Calculated properties

Task: estimate the PBE+D3(BJ) result for a sheet of TaSe2 in P63/mmc (1 layer).
Answer: formation energy -0.68 eV/atom

Task: estimate the DFT-PBEsol result for the (110) surface of MnAl in P4/mmm (11.6 Å film).
Answer: surface energy 2.20 J/m2

Q: What does optB88-vdW give for a (110)-oriented MgCdTe2 surface in I-42d (thickness t = 4.6 Å)?
A: The ionisation energy is 5.77 eV.

Q: What does DFT-r2SCAN give for a (100)-oriented NaAlSi surface in P4/nmm (thickness t = 8.1 Å) (remark: doubtful: it includes the strain energy of another functional's geometry)?
A: The surface energy is 0.71 J/m2.

Task: estimate the DFT-HSE06 result for a (100)-oriented GeSi3 surface in C2/m (slab thickness 18.9 Å, H-passivated).
Answer: conduction band minimum below the vacuum level 3.61 eV

Task: estimate the rSCAN result for Ta_Sr in SrGa2H2 in P-3m1 (substituted fraction x = 1/8).
Answer: N(E) within ~0.4 eV of E_F 0.150 states/eV per atom

Measurements on Gd2O2Se (P-3m1) find a band gap of 3.6 eV (powder).
Task: estimate the DFT-PBEsol result for Gd2O2Se in P-3m1.
Answer: calculated band-gap energy 1.30 eV

Q: What does PBE+D3 give for a (100)-oriented InGaAlSb3 surface in Imm2 (thickness t = 8.9 Å)?
A: The ionisation energy is 4.46 eV.

Task: estimate the DFT-PBEsol result for the (0001) surface of Au2Cu in P-3m1 (6.6 Å film) (remark: doubtful: the k-mesh, or the interpolation on it, may be too coarse).
Answer: N(E) within ~0.2 eV of E_F 0.312 states/eV per atom

Task: estimate the PET-OMat-S (machine-learned potential) result for SnGeSe2S2 in C2.
Answer: volume 30.1 A^3/atom

Q: What does PBE+D3(BJ) give for elpasolite Cs2AgBiBr6?
A: The formation energy is -1.45 eV/atom.

Q: What does PET-OMat-S (machine-learned potential) give for K2PdAs2 in Cmcm?
A: The isotropic shear modulus μ (Hill approximation) is 10.81 GPa, the Young's modulus (Voigt–Reuss–Hill average) is 27.10 GPa, the ν_H is 0.254, the isotropic aggregate V_P is 2.939 km/s, the transverse wave speed c_T in a polycrystalline solid is 1.688 km/s and the elastic Debye temperature θ_D is 181.1 K.

Task: estimate the DFT-PBE result for Sn_Sc (next to 4 S and 2 Se) in a sheet of Sc4S3Se3 (substituted fraction x = 1/8).
Answer: unit cell dimension a 3.842 Å, b-axis lattice constant 6.625 Å, z_max − z_min of the atomic positions 6.387 Å, average nearest-neighbor distance at the 6-coordinate dopant site 2.828 Å and ΔA_atom/A_atom 1.384 %

Task: estimate the PET-OMat-S (machine-learned potential) result for Se_I in a sheet of ZnI2 (substituted fraction x = 1/24).
Answer: substitution energy E_sub 1.22 eV

Task: estimate the HSE06@PBE result for a (11-20)-oriented Na2ClBr surface in R-3m (thickness t = 8.0 Å).
Answer: calculated smallest direct gap 5.227 eV

As measured, bulk BAs (F-43m) has a smallest direct gap of 4.12 eV (298 K, ellipsometry).
Q: What does DFT-r2SCAN give for an ultrathin sheet of BAs in P6_3/mmc (4L)?
A: The calculated smallest direct gap is 0.154 eV.

Q: What does PBE+D3(BJ) give for TaSnS4 in P2/m?
A: The unit cell dimension a is 5.640 Å, the b-axis lattice constant is 3.506 Å, the length of lattice vector c is 6.466 Å, the ρ is 5.558 g/cc, the nearest-neighbor distance averaged over all atoms is 2.488 Å and the conventional unit cell angle β is 91.04 °.

Q: What does EAM (force field) give for the (100) surface of Ag2CuAl in I-4m2 (5.7 Å film)?
A: The surface energy is 1.14 J/m2.

Task: estimate the DFT-PBE result for a (010)-oriented NiCu2 surface in Immm (thickness t = 3.6 Å) (remark: doubtful).
Answer: N(E) within ~0.2 eV of E_F 0.902 states/eV per atom

When bulk SnSe2 (CdI2 type, P-3m1) is measured, the smallest direct gap is 1.62 eV (single crystal, 300 K, forbidden direct transitions, optical absorption edge).
Task: estimate the HSE06@PBE result for a (110)-oriented SnSe2 surface in I-42d (thickness t = 17.8 Å).
Answer: calculated smallest direct gap 2.001 eV

Q: What does DFT-PBE give for a (010)-oriented Ba3Al2Si2 surface in Immm (thickness t = 10.2 Å)?
A: The nearest-neighbor distance averaged over all atoms is 2.882 Å, the vertical distance between the film's topmost and bottommost nuclei is 8.365 Å and the min. internuclear distance is 2.512 Å.

Task: estimate the r2SCAN+rVV10 result for a (110)-oriented MnPtSb surface in F-43m (thickness t = 11.0 Å).
Answer: N(E) within ~0.2 eV of E_F 0.418 states/eV per atom, degree of spin polarisation around E_F 18.34 % and highest spin moment of any atom 4.227 Bohr magnetons

Task: estimate the DFT-r2SCAN result for neutral H_i in face-centered cubic Ru (27 atoms per supercell, pure elements as reference).
Answer: E_form 0.16 eV

Task: estimate the DFT-PBE result for Al_Si (next to 3 Ge and 1 Si) in SiGe in P3m1 (substituted fraction x = 1/12).
Answer: unit cell dimension a 3.970 Å, length of lattice vector c 9.761 Å, average nearest-neighbor distance at the 4-coordinate dopant site 2.461 Å and change in cell volume per atom 0.940 %